First-principles data

Bi2InGaC2O2 (space group P3m1, No. 156) by PBEsol => harmonic mean of the directional hole effective masses 0.289 m_e, isotropic shear modulus μ (Hill approximation) 50.89 GPa, E_VRH 134.7 GPa, single-crystal elastic constant C11 191.5 GPa, single-crystal elastic constant C12 93.48 GPa
Zr3HfCN3 (space group P4/mmm) by r2SCAN => DOS within ~0.2 eV of E_F 0.287 states/eV per atom
Nb2MoPt (space group P4/mmm, No. 123) by PBEsol (remark: without LO-TO splitting) => ω_max(Γ) 239 cm⁻¹
MnRu3Ga4 (space group P4/mmm, No. 123) by HSE06 => calculated band gap 0.00 eV
Y4CdAuZn2 (space group Pmm2, No. 25), (100) biaxial strain, ε = +1.5% by SevenNet-0 (machine-learned potential) => elastic strain energy 2.461 meV per atom, mean in-plane stress σ_∥ (positive = tensile) 1.088 GPa
Sr3MoSe6 (space group C2/m) by OFR2 (remark: doubtful: it includes the strain energy of another functional's geometry) => E_form -1.20 eV/atom
Sn3SeTe2 (space group P-3m1, No. 164), +0.5% uniaxial strain parallel to [0001] by PET-OMAD-S (machine-learned potential) (remark: without LO-TO splitting) => ω_max(Γ) 136 cm⁻¹
LiMgPdSn (space group P4/nmm, No. 129) by PBEsol => calculated band gap 0.00 eV
PbIr2S6 (space group P-31m, No. 162) by PBEsol => DOS within ~0.2 eV of E_F 0.931 states/eV per atom, isotropic shear modulus μ (Hill approximation) 23.91 GPa, E_VRH 65.10 GPa, single-crystal elastic constant C11 145.2 GPa, single-crystal elastic constant C12 88.96 GPa, single-crystal elastic constant C13 59.53 GPa
silicon(IV) sulfide (SiS2) (space group P6322, No. 182) by LDA => E_form -0.46 eV/atom [measured: SiS2 (Ibam): formation enthalpy -250 kJ/mol, or -0.88 eV/atom (298 K, thermochemical tables)]
CuVF6 (space group R-3) by PET-MAD-S 1.6+D3(BJ) (machine-learned potential) => single-crystal elastic constant C44 16.14 GPa, ν_VRH 0.306, polycrystalline longitudinal sound velocity 3.862 km s⁻¹, shear sound speed (polycrystalline) 2.042 km s⁻¹, elastic Debye temperature θ_D 300.4 K
YMn2SnSi (space group I4mm, No. 107), +1% uniaxial strain parallel to [110] by PET-OMat-S (machine-learned potential) => atomic volume 18.2 Å^3/atom
UNI, sheet by HSE06 (remark: doubtful) => electron affinity (EA) 3.53 eV
SrNi4O8 (space group R-3m) by r2SCAN => E_form -1.40 eV/atom
Pt4Au3 (space group R3, No. 146) by PET-OMAD-S (machine-learned potential) => isotropic shear modulus μ (Hill approximation) 33.34 GPa, E_VRH 95.22 GPa, single-crystal elastic constant C11 271.6 GPa, single-crystal elastic constant C12 203.1 GPa, single-crystal elastic constant C13 190.1 GPa, single-crystal elastic constant C33 277.9 GPa
SrYKSe3 (space group Cmcm, No. 63) by PBEsol (remark: doubtful: the cell may not be fully relaxed) => atomic volume 53.2 Å^3/atom
HZn2PS5 (space group P-1, No. 2) by PBEsol+D3 (remark: doubtful: it includes the strain energy of another functional's geometry) => E_form -0.46 eV/atom
In5Br4I (space group C2/m), +1.2% shear strain between [001] and [010] by HSE06 => calculated minimum vertical band gap 1.788 eV
Ta6CuP2 (space group P-62m, No. 189) by TM => calculated band gap 0.00 eV
Ga2AlB2N5 (space group Imm2, No. 44), shear strain of +5.4% between the [010] and [001] directions by MACE-MPA-0+D3(BJ) (machine-learned potential) => elastic strain energy 14.80 meV per atom, shear stress 10.09 GPa
V2Ru3Ir3 (space group R-3m, No. 166), shear strain of +5.4% between the [0001] and [11-20] directions by HSE12s => elastic strain energy 20.54 meV per atom, shear stress 9.432 GPa
Zr4Se3S (space group C2, No. 5) by PBEsol => atomic volume 18.9 Å^3/atom
GaSbSe (space group Cm, No. 8), under 2 GPa pressure by HSE06 => conduction-band effective mass 0.51 m_e
YGaCl6 (space group Fm-3m, No. 225) by LAK => atomic volume 31.4 Å^3/atom